Formula  Space group  Case  Method  Remark  Result  measured
CaFeCoSb2  #119  -  PET-OMat-S (machine-learned potential)  not the ground state  lowest zone-centre optic mode frequency (negative when imaginary) 80.10 cm^-1  -
MgZnO2  #156  -0.75% uniaxial strain along [11-20]  GGA-PBE  -  average lateral strain 0.263 %  -
Li2SiO3  #36  -  GGA-PBEsol  -  E_form -2.62 eV/atom  formation enthalpy -1649 kJ/mol (298 K, Kubaschewski's thermochemical tables)
MgCdI4  -  2D slab  PBE+D3  -  ionisation energy 6.15 eV  -
CoPtB  #46  -  MACE-MPA-0 (machine-learned potential)  -  Hill shear modulus 51.90 GPa; VRH Young's modulus 145.8 GPa; Poisson's ratio (Hill) 0.405; longitudinal sound velocity v_l (polycrystalline) 4.841 km/s; v_t (polycrystal) 1.935 km/s; elastic Debye temperature θ_D 297.3 K  -
ScAu2FeO4  #12  -1% biaxial strain in the (001) plane  r2SCAN meta-GGA  -  distance from Fe to its farthest first-shell neighbor 2.053 Å; out-of-plane strain ε_⊥ for the (001) orientation 0.590 %  -
Pb2HfTiO6  #225  -  PBE+U  without LO-TO splitting  highest-frequency Γ mode without LO–TO splitting 796 cm^-1  -
Ca2HfZrO6  #123  -  HSE06@PBE  -  calculated min. direct gap 5.761 eV  -
CdZnH2F2  #65  at 15 GPa  GGA-PBEsol  -  cell volume per atom 9.9 Å^3/atom  -
AlB3As4  #215  -4.5% biaxial strain in the (001) plane  rSCAN  -  direction-averaged hole mass m_h (harmonic mean) 0.221 m0  -
AlN  F-43m  at 3 GPa  vdW-DF-C09  -  cell volume per atom 10.5 Å^3/atom  AlN (P63mc) at ambient pressure: volume 10.43 Å³/atom (diffraction)
Hg3S2Te  P3m1  on the lattice of Cd3S2Te  GGA-PBEsol  -  Hill shear modulus 12.13 GPa; VRH Young's modulus 33.99 GPa; elastic stiffness constant C11 79.35 GPa; elastic stiffness constant C12 48.17 GPa; elastic stiffness constant C13 43.80 GPa; elastic stiffness constant C33 88.55 GPa  -
HfMoO5  C2/m  Cm order with 86% unlike pairs  GGA-PBEsol  -  highest Gamma-point phonon wavenumber of the calculated cell 950.0 cm^-1; total-energy difference E − E(ordered Pm) -68.65 meV atom⁻¹  -
Sn3Ge2Si  #156  -  GGA-PBE  -  E_form 0.11 eV/atom  -
beta-Sn3N4  #176  -  PBEsol+D3  without LO-TO splitting  highest-frequency Γ mode without LO–TO splitting 769 cm^-1  -
HfNb3O8  #71  at 3 GPa  GGA-PBE  -  cell volume per atom 12.0 Å^3/atom  -